Calculated properties

Formula, Symmetry, Case, Functional, Result, measured
tetragonal ordered SrZr0.5Ti0.5O3, I4/m, uniaxial strain ε = -1% along [001], rigid-ion Morse (force field), volume 13 Å³ per atom, -
orthorhombic Al2 B2 N3 Sb1, Amm2, external pressure of 8 GPa, DFT-PBE, longest distance from Sb to its first shell of neighbours 2.892 Å; change in volume -9.133 %, -
orthorhombic Ru1 S4 Si1, Cmmm, -, PET-OMat-S (machine-learned potential), volume 17 Å³ per atom, -
tetragonal ordered Mg0.5Zn0.5SiAs2, I-4, -, HSE06@PBE, calculated smallest direct gap 1.801 eV, -
monoclinic Al5 Cu1 Ni2 Ru2, P2/m, -, rev-vdW-DF2, density of states within about 0.2 eV of the Fermi level 0.352 states/eV per atom, -
hexagonal Co1 Te1, P6_3/mmc, (0001) plane strained biaxially by -1.5%, DFT-PBE, lattice constant a 3.852 Å; lattice constant c 5.367 Å; density 8.981 g/cm³; mean distance to the nearest neighbour 2.598 Å; shortest distance from Te to its first shell of neighbours 2.598 Å; longest distance from Te to its first shell of neighbours 2.598 Å, "unstrained Co1 Te1 (B8, P63/mmc): density 8.77 g/cm³; unstrained Co1 Te1 (hP4, P63/mmc): a = 3.89 Å"
simple cubic Sn, -, -, PBEsol+D3(BJ), volume 27 Å³ per atom, Sn (I41/amd): volume 27.05 Å³/atom (diffraction)
cubic Ca1 Ga2, Fd-3m, -, DFT (LDA), calculated band gap 0.0 eV, -